## LaYH4 (space group P4/mmm), 1 + 1 superlattice
LDA results
formation energy: -0.81 eV per atom

## IrPt2Zn (space group P4/mmm)
r²SCAN results
phonon-limited resistivity at 300 K: 12.5 μΩ cm

## Cd4SeTe5Zn2 (space group P3m1), +3% biaxial strain in the (0001) plane, other dimensions held
HSE results
calculated band gap: 1.26 eV

## HfO2 (space group P42/nmc), at 2.5 GPa
GGA-PBEsol results
remark: without LO-TO splitting
highest zone-center phonon: 680 cm⁻¹
measured: HfO2 (P21/c) at ambient pressure: highest zone-centre phonon = 773 cm⁻¹ (Raman scattering)